chromium diphosphide (CrP2) (space group P6/mmm, no. 191); RPBE (remark: not the ground state); net moment: 0.73 μB per atom
willemite-II silicon nitride, +3% uniaxial strain parallel to [001]; DFT-PBE (remark: doubtful); hole mass (harmonic mean over directions): 1.536 m_e
AsGaInN (space group R3m, no. 160), (11-20) plane strained biaxially by +2%; DFT (LDA); lattice constant c: 19.96 Å; density: 6.160 g/cm³; mean distance to the nearest neighbour: 2.217 Å; shortest distance from As to its first shell of neighbours: 2.521 Å; longest distance from As to its first shell of neighbours: 2.553 Å; strain normal to the (11-20) plane: -2.757 %
SnSi4Ge5 (space group R3m); DFT-PBEsol; volume: 22.6 Å³ per atom
Pt (space group Fm-3m); DFT-r2SCAN; density of states within about 0.2 eV of the Fermi level: 1.753 states/eV per atom; mean Fermi velocity: 4.271 10⁵ m/s; shear modulus (Hill average): 55.29 GPa; Young's modulus (Hill average): 155.4 GPa; elastic constant C11: 334.3 GPa; elastic constant C12: 243.8 GPa [expt.: shear modulus = 61 GPa (fcc), Young's modulus = 167 GPa (thin rod), C11 = 346.7 GPa (single crystal, 300 K), C12 = 254 GPa (fcc)]
N3NbTi2 (space group Immm, no. 71); MACE-MPA-0 (machine-learned potential); lowest optical phonon at the zone centre (negative if imaginary): 109.2 cm⁻¹
HfO6SnSr2 (space group P4/mmm, no. 123); HSE06@PBE; calculated band gap: 4.49 eV
N8Si5Zr (space group Pm, no. 6); GLLB-SC; calculated smallest direct gap: 4.699 eV
Ru2CTe (space group Pmn21); PET-OMAD-S (machine-learned potential); lowest optical phonon at the zone centre (negative if imaginary): 67.82 cm⁻¹
Co5Fe3 (space group Pmm2, no. 25), +0.75% uniaxial strain parallel to [001]; EAM (force field); energy relative to the unstrained cell: 0.269 meV/atom; uniaxial stress, positive in tension: 1.170 GPa
Cl2CsRb (space group P4/mmm, no. 123), (001) plane strained biaxially by -1%; RPBE; calculated band gap: 5.22 eV
CdS2SeZn2 (space group P3m1, no. 156), (0001) plane strained biaxially by +1.2%; mBJ; mean electron mass: 0.24 electron masses
hexagonal zinc sulphide, +3% strain along [1-100], no Poisson relaxation; DFT-PBE; hole mass (harmonic mean over directions): 0.455 m_e; energy relative to the unstrained cell: 5.771 meV/atom; uniaxial stress, positive in tension: 3.266 GPa [expt.: unstrained ZnS (P63mc): hole mass = 1.4 m_e (along c, top)]
BeLiP (space group P4/nmm, no. 129); DFT-PBE; calculated smallest direct gap: 1.595 eV
SnCdO2 (space group P4mm); DFT (LDA); calculated smallest direct gap: 1.132 eV
AlB5P6 (space group P-6m2, no. 187); GFN1-xTB (tight binding); calculated band gap: 0.00 eV
Nb2O8TiW (space group Pm, no. 6), -1% uniaxial strain parallel to [001]; DFT-PBEsol; lattice constant a: 4.868 Å; lattice constant b: 2.871 Å; lattice constant c: 9.593 Å; density: 6.758 g/cm³; mean distance to the nearest neighbour: 1.979 Å; shortest distance from W to its first shell of neighbours: 1.951 Å
CuSbTe2 (space group R3m); SevenNet-l3i5 (machine-learned potential); volume: 32.1 Å³ per atom
GaInN2 (space group I-42d, no. 122); MACE-MPA-0 (machine-learned potential); energy relative to the R-3m structure: -367.5 meV/atom
yttrium orthoaluminate (YAlO3) (space group Imma, no. 74); DFT-PBE; energy of formation: -3.28 eV per atom [expt.: YAlO3 (perovskite, Pnma): formation enthalpy = -1813.4 kJ/mol (298 K)]
AgAlCuPt (space group Pmmm, no. 47); SevenNet-l3i5 (machine-learned potential) (remark: without LO-TO splitting); top optical phonon: 235 cm⁻¹
GePd2Pt2Si3 (space group Pm, no. 6), (001) plane strained biaxially by -1%; DFT-PBE; density of states within about 0.2 eV of the Fermi level: 0.298 states/eV per atom; energy relative to the unstrained cell: 2.079 meV/atom; mean in-plane stress, positive in tension: -1.965 GPa
C2SiV (space group P3m1, no. 156); PET-OMat-S (machine-learned potential); bulk modulus: 199 GPa
lithium zinc thiophosphate (LiZnPS4) (space group I-4, no. 82), under 0.5 GPa; DFT-PBE; shear modulus (Hill average): 15.68 GPa; Young's modulus (Hill average): 40.40 GPa; elastic constant C11: 49.36 GPa; elastic constant C12: 16.14 GPa; elastic constant C13: 27.91 GPa
GeSiP2 (space group Cm), +1.5% biaxial strain in the (010) plane; DFT-PBEsol; volume: 17.0 Å³ per atom
Co4GeSi3 (space group R3, no. 146), +1.5% strain along [0001], no Poisson relaxation; GFN1-xTB (tight binding) (remark: without LO-TO splitting); top optical phonon: 400 cm⁻¹
CCo2O (space group P-6m2, no. 187), fixed Cr2CO cell; WC; calculated band gap: 0.00 eV
BGaSb2 (space group R3m, no. 160), fixed InBSb2 cell; DFT (LDA); density of states within about 0.2 eV of the Fermi level: 0.085 states/eV per atom
GeSi (space group P6_3/mmc, no. 194); SevenNet-l3i5 (machine-learned potential); shear modulus (Hill average): 22.36 GPa; Young's modulus (Hill average): 61.84 GPa; energy relative to the P3m1 structure: 247.1 meV/atom
O3PbRb2 (space group Cmc2_1, no. 36), (001) plane strained biaxially by -1%; PET-MAD-S 1.6 (machine-learned potential); volume: 20.2 Å³ per atom [expt.: unstrained O3PbRb2 (Cmc21): volume = 20.34 Å³/atom (diffraction)]
aluminum (Al); PET-OMat-S (machine-learned potential); volume: 16.4 Å³ per atom [expt.: volume = 16.41 Å³/atom (diffraction)]
Br6Mg2Sn, free-standing 2D crystal, in-plane ε_xx = ε_yy = -0.8%; r²SCAN+rVV10; ionization potential: 6.38 eV